Task: estimate the DFT (PBEsol) result for Ga3Al2As4Sb in R3m.
Answer: lowest q = 0 optical phonon frequency ν_opt (minus sign if imaginary) 37.38 cm^-1

Task: estimate the PET-MAD-S 1.6 (machine-learned potential) result for GeSi2 in I4_1/amd (1 GPa).
Answer: volume per atom 20.7 Å^3/atom

Q: What does DFT (PBEsol) give for AgAl4 in C2/m?
A: The mean bond length between the Al site and its 12 nearest neighbours is 2.847 angstrom.

Task: estimate the GLLB-SC result for ordered Cd0.5Zn0.5Te in P3m1.
Answer: theoretical minimum direct band gap 1.318 eV

Task: estimate the PBEsol+DMFT result for TaZrMoS6 in P3m1.
Answer: largest persistent d-electron local moment in the paramagnet 0.050 Bohr magnetons, largest instantaneous d-shell magnetic moment 1.768 Bohr magnetons and m*/m_band 1.014

Q: What does PET-OMAD-S (machine-learned potential) give for ordered Si0.5Sn0.5 in P-6m2 (2 GPa)?
A: The volume per atom is 26.0 Å^3/atom.

Q: What does GAM give for zirconium germanate (ZrGeO4) in Cmmm (-1.5% (001) biaxial strain)?
A: The volume per atom is 11.3 Å^3/atom.
In experiments on unstrained ZrGeO4 (I41/a), the volume is 10.41 Å³/atom (diffraction).

Q: What does hybrid DFT (HSE06) give for 27R-silicon carbide in R3m ([1-100] axis strained uniaxially by -1.5%)?
A: The mean strain normal to the load axis is 0.227 %.

Task: estimate the hybrid DFT (HSE06) result for gamma-copper(I) bromide in F-43m.
Answer: volume per atom 23.7 Å^3/atom
Experimentally, it has a volume of 23.09 Å³/atom (diffraction).

Task: estimate the MACE-MPA-0 (machine-learned potential) result for K2ZrRuO6 in Amm2.
Answer: lowest q = 0 optical phonon frequency ν_opt (minus sign if imaginary) 65.89 cm^-1

Task: estimate the HSE12 result for Hf2ZrVN4 in P3m1 (on the lattice of Hf2ZrTaN4).
Answer: theoretical E_g 0.00 eV

Task: estimate the PET-OMat-S (machine-learned potential) result for Ti2Fe3S4 in Cm.
Answer: volume per atom 15.2 Å^3/atom

Task: estimate the PBEsol+DMFT result for Pt2NiGa in P4/mmm.
Answer: largest persistent d-electron local moment in the paramagnet 0.353 Bohr magnetons, largest instantaneous d-shell magnetic moment 1.043 Bohr magnetons and m*/m_band 1.778

Q: What does DFT (PBEsol) give for Cu2InGaSe3S in Cm?
A: The volume per atom is 21.9 Å^3/atom.

Q: What does DFT-LDA give for TiSi2C3 in P6_3mc (remark: doubtful: it includes the strain energy of another functional's geometry)?
A: The E_form is -0.11 eV per atom.

Task: estimate the DFT (PBEsol) result for LaNiP in I4_1md.
Answer: DOS within ~0.2 eV of E_F 0.507 states/eV per atom, isotropic shear modulus μ (Hill approximation) 54.22 GPa, polycrystalline Young's modulus (Hill) 141.2 GPa, C11 191.9 GPa, C12 72.33 GPa and C13 85.80 GPa

Task: estimate the SevenNet-l3i5 (machine-learned potential) result for LiSr2NTe in P4/mmm.
Answer: C44 32.53 GPa, ν_VRH 0.246, polycrystalline P-wave velocity 4.411 km s⁻¹, polycrystalline shear wave velocity 2.562 km s⁻¹ and θ_D from elastic constants 292.3 K

Q: What does hybrid DFT (HSE06) give for RbAgPbF6 in P312?
A: The volume per atom is 21.2 Å^3/atom.

Task: estimate the PET-OMAD-S (machine-learned potential) result for Mo4GaC2As in P-6m2.
Answer: isotropic shear modulus μ (Hill approximation) 72.18 GPa, polycrystalline Young's modulus (Hill) 192.5 GPa, C11 264.2 GPa, C12 131.5 GPa, C13 169.2 GPa and C33 270.0 GPa

Task: estimate the vdW-DF2 result for Zr2N2Se in P-3m1.
Answer: E_form -1.88 eV per atom

Q: What does r²SCAN+SOC give for ZrTa3Ga2 in Fmm2?
A: The DOS within ~0.2 eV of E_F is 0.487 states/eV per atom.

Q: What does BEEF-vdW give for RuIr3 in Pmmm?
A: The volume per atom is 14.4 Å^3/atom.

Q: What does AM05 give for argutite (germanium dioxide) (+1.8% shear, axes [001] and [100]) (remark: without LO-TO splitting)?
A: The ω_max(Γ) is 808 cm^-1.
As measured, unstrained GeO2 (rutile, P42/mnm) has a highest zone-centre phonon of 870 cm⁻¹ (single crystal, B2g, Raman).

Q: What does DFT (r2SCAN) give for V4MoC4 in I4/m?
A: The density is 6.410 g/cm3, the average distance from each atom to its closest neighbor is 1.985 angstrom, the lattice parameter along the a axis is 6.604 angstrom, the c lattice constant is 4.131 angstrom and the mean bond length between the V site and its 5 nearest neighbours is 2.052 angstrom.